Boltzmann equation in r²SCAN+U gives rhodochrosite (MnCO3) (space group R-3c) (temperature: 300) (remark: without scattering by spins) an average lattice thermal conductivity at 300 K (r2SCAN+U) of 6.65 W/mK, a lowest directional κ<sub>L</sub> at 300 K (r2SCAN+U, phonon BTE) of 6.53 W/mK and a κ<sub>L</sub>,max/κ<sub>L</sub>,min at 300 K from the r²SCAN+U phonon BTE of 1.03. Experiment gives MnCO3 (R-3c) a thermal conductivity of 3.85 W/(m K) (polycrystal, 97% dense, 304 K, measured on a machined disk).
Boltzmann equation in r²SCAN+U predicts that AlFeLa<sub>2</sub>O<sub>6</sub> (space group P2<sub>1</sub>/c, No. 14) (temperature: 300) (remark: without scattering by spins) has an average lattice thermal conductivity at 300 K (r2SCAN+U) of 4.39 W/mK, a lowest directional κ<sub>L</sub> at 300 K (r2SCAN+U, phonon BTE) of 3.48 W/mK and a κ<sub>L</sub>,max/κ<sub>L</sub>,min at 300 K from the r²SCAN+U phonon BTE of 1.42.
Boltzmann equation in r²SCAN+U predicts that Ni<sub>4</sub>LiO<sub>8</sub> (space group C2/m, No. 12) (temperature: 300) (remark: without scattering by spins) has an average lattice thermal conductivity at 300 K (r2SCAN+U) of 7.38 W/mK, a lowest directional κ<sub>L</sub> at 300 K (r2SCAN+U, phonon BTE) of 0.62 W/mK and a κ<sub>L</sub>,max/κ<sub>L</sub>,min at 300 K from the r²SCAN+U phonon BTE of 17.66.
Boltzmann equation in r²SCAN+U predicts that Cr<sub>2</sub>AgYO<sub>8</sub> (space group I-4m2, No. 119) (temperature: 300) has an average lattice thermal conductivity at 300 K (r2SCAN+U) of 2.14 W/mK, a lowest directional κ<sub>L</sub> at 300 K (r2SCAN+U, phonon BTE) of 2.08 W/mK, a κ<sub>L</sub>,max/κ<sub>L</sub>,min at 300 K from the r²SCAN+U phonon BTE of 1.09, a mean relative phonon linewidth at 300 K (BTE, r2SCAN+U) of 4.98 % and a κ<sub>C</sub>/(κ<sub>P</sub> + κ<sub>C</sub>) at T = 300 K (r2SCAN+U phonon BTE) of 17.99 %.
Boltzmann equation in r²SCAN+U gives Mn<sub>2</sub>CdCuO<sub>6</sub> (space group C2/m, No. 12) (temperature: 300) (remark: without scattering by spins) an average lattice thermal conductivity at 300 K (r2SCAN+U) of 8.77 W/mK, a lowest directional κ<sub>L</sub> at 300 K (r2SCAN+U, phonon BTE) of 5.91 W/mK and a κ<sub>L</sub>,max/κ<sub>L</sub>,min at 300 K from the r²SCAN+U phonon BTE of 1.75.
Boltzmann equation in r²SCAN+U gives VHfO<sub>4</sub> (space group P2/c, No. 13) (temperature: 300) (remark: without scattering by spins) an average lattice thermal conductivity at 300 K (r2SCAN+U) of 8.30 W/mK, a lowest directional κ<sub>L</sub> at 300 K (r2SCAN+U, phonon BTE) of 6.02 W/mK and a κ<sub>L</sub>,max/κ<sub>L</sub>,min at 300 K from the r²SCAN+U phonon BTE of 1.61.
Boltzmann equation in r²SCAN+U predicts that Ni<sub>5</sub>O<sub>8</sub> (space group R-3m, No. 166) (temperature: 300) (remark: without scattering by spins) has an average lattice thermal conductivity at 300 K (r2SCAN+U) of 30.21 W/mK, a lowest directional κ<sub>L</sub> at 300 K (r2SCAN+U, phonon BTE) of 12.63 W/mK and a κ<sub>L</sub>,max/κ<sub>L</sub>,min at 300 K from the r²SCAN+U phonon BTE of 3.09.